## orthorhombic Ag2CuSn in #25
LAK results
near-Fermi-level density of states (DOS, window half-width ≈ 0.2 eV): 0.257 states/eV per atom

## trigonal Sc2InN3 in #164
SevenNet-0 (machine-learned potential) results
average volume per atom: 11.9 Å^3/atom

## CuAlSiSe4 in I-4, +3% biaxial strain in the (001) plane
DFT-PBE results
lattice constant a: 5.686 Å
lattice parameter c: 10.40 Å
crystal density: 4.292 g/cm3
mean nearest-neighbour (NN) spacing: 2.370 Å
shortest Se–X distance (X in the first shell): 2.332 Å
maximum first-shell bond length around selenium: 2.496 Å
expt.: unstrained CuAlSiSe4 (tetragonal): density 4.23 g/cm³

## Cu2ZnO4 in I41/amd
DFT-PBEsol results
lowest optical phonon frequency at Γ (imaginary shown as negative): 85.94 1/cm

## rhombohedral ordered GaTe0.5Se0.5 in #160, under biaxial strain of +2% in the (0001) plane
SevenNet-0+D3(BJ) (machine-learned potential) results
average volume per atom: 27.6 Å^3/atom

## hexagonal BiAs in #194
PET-MAD-S 1.6 (machine-learned potential) results
relative energy E_rel (reference: R3m structure): 132.2 meV per atom

## trigonal NbWMo2Se8 in #156, under 8 GPa pressure
PBE+D3(BJ) results
lattice constant a: 3.229 Å
lattice parameter c: 23.94 Å
crystal density: 8.453 g/cm3
mean nearest-neighbour (NN) spacing: 2.513 Å
shortest Se–X distance (X in the first shell): 2.501 Å
maximum first-shell bond length around selenium: 2.539 Å

## tetragonal Cs2TiBrI5 in #107
DFT (LDA) results
bulk elastic modulus: 17 GPa

## rhombohedral MoSn3S8 in #166, -3.6% (11-20) biaxial strain, out-of-plane dimension fixed
r2SCAN+rVV10 results
largest atomic spin magnetic moment: 1.577 μB

## trigonal InGaNSb in #156, under biaxial strain of +3% in the (0001) plane
DFT (r2SCAN) results
calculated electronic band gap: 0.00 eV

## rhombohedral ordered AlP0.6As0.4 in #160, under biaxial strain of +4.5% in the (0001) plane
DFT-PBEsol results
directional harmonic mean hole mass ⟨1/mh*⟩⁻¹: 0.277 m_0
E_strained − E_unstrained: 43.49 meV per atom
mean in-plane normal stress in the tension-positive convention: 6.822 GPa

## monoclinic ordered Ga1.5Al0.5O3 in #8
DFT-PBE results
remark: doubtful
directional harmonic mean hole mass ⟨1/mh*⟩⁻¹: 3.201 m_0

## orthorhombic Si2CO6 in #21, under 2.5 GPa pressure
DFT-PBEsol results
maximum first-shell bond length around silicon: 1.609 Å
ΔV/V0: -1.531 %

## V2CN in P4/mmm, -2.4% biaxial strain in the (110) plane
PET-OMat-S (machine-learned potential) results
E_strained − E_unstrained: 23.53 meV per atom
mean in-plane normal stress in the tension-positive convention: -18.79 GPa

## Si3C2Ge in P3m1, at 6 GPa
SCAN results
calculated electronic band gap: 0.00 eV

## monoclinic YLuAl2O6 in #14
LAK results
directional harmonic mean hole mass ⟨1/mh*⟩⁻¹: 1.286 m_0

## trigonal ordered CdSe0.5Te0.5 in #156, under biaxial strain of -1.5% in the (11-20) plane
PET-MAD-S 1.6 (machine-learned potential) results
remark: without LO-TO splitting
top zone-centre optical mode: 174 1/cm

## PNbO4 in Cmmm
SevenNet-l3i5 (machine-learned potential) results
remark: without LO-TO splitting
top zone-centre optical mode: 758 1/cm

## hexagonal Zr2SiO3 in #187
DFT-PBE results
average volume per atom: 13.7 Å^3/atom

## orthorhombic RbYOTe in #25, under biaxial strain of -0.75% in the (001) plane
DFT-PBE results
remark: without LO-TO splitting
top zone-centre optical mode: 378 1/cm

## tetragonal Zn3SSe2 in #119, -3% axial strain in the [001] direction
MACE-MPA-0 (machine-learned potential) results
remark: without LO-TO splitting
top zone-centre optical mode: 275 1/cm

## ThTc2Si2 in I4/mmm, +0.8% biaxial strain in the (001) plane
DFT (r2SCAN) results
average volume per atom: 17.9 Å^3/atom

## hexagonal Ti4InAlC2 in #187
DFT-PBEsol results
average volume per atom: 14.2 Å^3/atom

## NaCl-type ZnSe
RPBE results
average volume per atom: 19.9 Å^3/atom
expt.: ZnSe (F-43m): volume 22.55 Å³/atom (diffraction)

## trigonal ScInGaN3 in #156, +1.5% axial strain in the [1-100] direction
DFT-PBE results
average volume per atom: 14.3 Å^3/atom

## tetragonal SrSnO3 in #140, under biaxial strain of -1.5% in the (100) plane
DFT-PBEsol results
calculated electronic band gap: 1.98 eV
expt.: unstrained SrSnO3 (Pnma): band gap 4.0 eV (approximate value)

## tetragonal SrPbTi2O6 in #123, under biaxial strain of -2% in the (001) plane
DFT-PBEsol results
calculated electronic band gap: 1.67 eV
expt.: Pb0.5Sr0.5TiO3 (alloy): optical gap 3.55 eV (film)

## trigonal CdZnSSe in #156, -0.8% axial strain in the [0001] direction
DFT-PBEsol results
average volume per atom: 23.4 Å^3/atom

## monoclinic Y3In2Al2GaN8 in #8, +2.4% axial strain along [100] at fixed cross-section
PBE0+D3(BJ) results
calculated electronic band gap: 2.93 eV

## monoclinic TaNb2VO10 in #6
PBE+D3(BJ) results
remark: doubtful
me*: 1.49 m_0

## tetragonal MnGe4Se2Te3 in #107, -1% axial strain in the [001] direction
SevenNet-l3i5 (machine-learned potential) results
E_strained − E_unstrained: 0.408 meV per atom
stress along the uniaxial loading direction (positive for tension): -0.533 GPa

## rhombohedral MgAl2ZrO6 in #155
DFT-PBEsol results
calculated electronic band gap: 3.75 eV